First-principles data

With WC, we obtain for ZrCr₂CN₂ [I4mm] (-1.2% biaxial strain in the (001) plane) a density of states within about 0.2 eV of the Fermi energy of 0.572 states/eV per atom, a degree of spin polarisation around EF of 51.34 % and a largest atomic spin magnetic moment of 2.547 μB. Calculations on chromium silicide (Cr₃Si) [Pm3̄n] with PET-OMat-S (machine-learned potential) yield a formation energy of -0.34 eV/atom. Experiment gives it a formation enthalpy of -33.7 kcal/mol (298 K). With DFT (PBE), we obtain for lutetium indium niobium oxide (Lu₄InNbO₁₀) [Cc] a calculated density of 7.048 g/cm3, a mean nearest-neighbour distance of 2.025 Å, an a-axis length of 15.07 Å, a cell length b of 7.115 Å, a lattice constant c of 10.96 Å and a ∠(a, c) of the conventional cell of 121.1 degrees. With DFT (PBEsol), we obtain for GaIn₂Te₂Se [P3m1] (-3% biaxial strain in the (0001) plane) an a-axis length of 4.092 Å, a lattice constant c of 10.57 Å, a calculated density of 6.864 g/cm3, a mean nearest-neighbour distance of 2.910 Å, a smallest first-neighbour distance of indium of 2.863 Å and a longest center-to-vertex distance in the In coordination polyhedron of 3.055 Å. Calculations on gallium lead silicide (Ga₄PbSi) [R3m] with vdW-DF-cx yield a density of states within about 0.2 eV of the Fermi energy of 0.441 states/eV per atom. Calculations on ordered Cd₀.₇₅Hg₀.₂₅S [P3m1] (+2% uniaxial strain along [11-20]) with TPSS yield a computed electronic band gap of 0.67 eV. Calculations on Si4CSn3 [Pm] with DFT (r2SCAN) yield an a-axis length of 5.647 Å, a cell length b of 3.870 Å, a lattice constant c of 8.040 Å, a calculated density of 4.541 g/cm3, a mean nearest-neighbour distance of 2.240 Å and a ∠(a, c) of the conventional cell of 90.60 degrees. With MS2, we obtain for rock-salt CaTe a volume per atom of 32.4 A^3/atom. In experiments on it, the volume is 31.93 Å³/atom (diffraction).